{"formula": "Heusler MnNi₂Si", "xc": "r2SCAN", "modulus of rigidity (G) [GPa]": 41, "Young's modulus of elasticity [GPa]": 115}
{"formula": "alpha-molybdenum disilicide", "xc": "r2SCAN+rVV10, from the optical spectrum", "ωp,intra [eV]": 2.33}
{"formula": "Ca2PbSnTe4", "sg": "P4/mmm", "xc": "HSE06", "remark": "without spin-orbit coupling", "calculated band-gap energy [eV]": 0.75}
{"formula": "Ni₄Sb₃Te₅", "sg": "R3", "case": "compare: mixture", "xc": "RPBE", "RPBE band gap [eV]": 0.00}
{"formula": "MgCd2ZnS4", "sg": "I-4", "xc": "Boltzmann equation in r2SCAN+rVV10", "κL anisotropy (max/min) at 300 K from the r²SCAN phonon BTE": 1.07, "300 K lattice thermal conductivity (LTC) in the lowest-κ direction from r2SCAN Boltzmann transport calculations [W/(m·K)]": 7.70, "r2SCAN+vdW average phonon linewidth-to-frequency ratio at 300 K [%]": 1.4, "mean κ_lat at T = 300 K obtained by solving the phonon Boltzmann equation with r2SCAN force constants [W/(m·K)]": 8.06}
{"formula": "Ba4TiO6", "sg": "R-3c", "xc": "r2SCAN", "aa component of the lattice thermal conductivity tensor at 300 K (BTE with r2SCAN force constants) [W/(m·K)]": 1.92, "κ_lat,b (300 K, BTE, r2SCAN) [W/(m·K)]": 1.92, "lattice thermal conductivity along [001] at 300 K obtained by solving the BTE with r2SCAN force constants [W/(m·K)]": 2.38, "phonon mean free path at 50% cumulative lattice thermal conductivity at 300 K (BTE, r2SCAN) [nm]": 16.7, "r2SCAN-BTE orientationally averaged lattice thermal conductivity at 300 K in the isotopically pure limit [W/(m·K)]": 2.08, "r2SCAN BTE 4ph share of heat-carrying phonon scattering at T = 300 K [%]": 8.7}
{"formula": "double perovskite YNMO", "xc": "r2SCAN", "atomic volume [Å3/atom]": 10.8}
{"formula": "CdGaSbS", "sg": "R3m", "case": "temperature: 300, mass of: Ga, mass: 27.0", "xc": "Boltzmann equation in r2SCAN+rVV10, with Ga's mass set to 27", "average lattice thermal conductivity at 300 K (BTE, r2SCAN) with the atomic mass of one element changed [W/(m·K)]": 11.56, "largest principal value of the r2SCAN BTE lattice thermal conductivity tensor at 300 K with the mass of one element artificially altered [W/(m·K)]": 12.31, "lowest directional κL at 300 K (r2SCAN, phonon BTE, mass of one element altered) [W/(m·K)]": 10.07, "lattice thermal conductivity anisotropy κ_max/κ_min at 300 K with one element's mass changed (BTE, r2SCAN)": 1.22, "r2SCAN BTE isotope-pure κph at T = 300 K, averaged over directions, with one element assigned a different mass [W/(m·K)]": 11.86, "r²SCAN BTE mode-averaged phonon linewidth normalized by frequency at 300 K with mass substitution on one element [%]": 1.07}
{"formula": "BaMg3TiN4", "sg": "Cm", "xc": "Boltzmann equation in r2SCAN", "ratio of coherence conductivity κc to total lattice thermal conductivity κL at 300 K (BTE with the r2SCAN functional) [%]": 2.66, "κL anisotropy (max/min) at 300 K from the r²SCAN phonon BTE": 1.98, "300 K lattice thermal conductivity (LTC) in the lowest-κ direction from r2SCAN Boltzmann transport calculations [W/(m·K)]": 5.87, "r2SCAN average phonon linewidth-to-frequency ratio at 300 K [%]": 1.2, "average lattice thermal conductivity at 300 K (r2SCAN) [W/(m·K)]": 8.13}
{"formula": "Heusler Ni2NbGa", "sg": "Fm-3m", "case": "(110) surface, no spin", "xc": "r2SCAN", "surface energy σ [J/m2]": 1.99}
{"formula": "MoY₃O₆", "sg": "R-3", "xc": "Boltzmann equation in r2SCAN+U", "mean phonon Γ/ω (r2SCAN+U, 300 K) [%]": 1.1}
{"formula": "yttrium pyrogermanate", "sg": "P4₃2₁2", "xc": "HSEsol", "atomic volume [Å3/atom]": 12.8, "experiment": "volume = 13.02 Å³/atom (diffraction)"}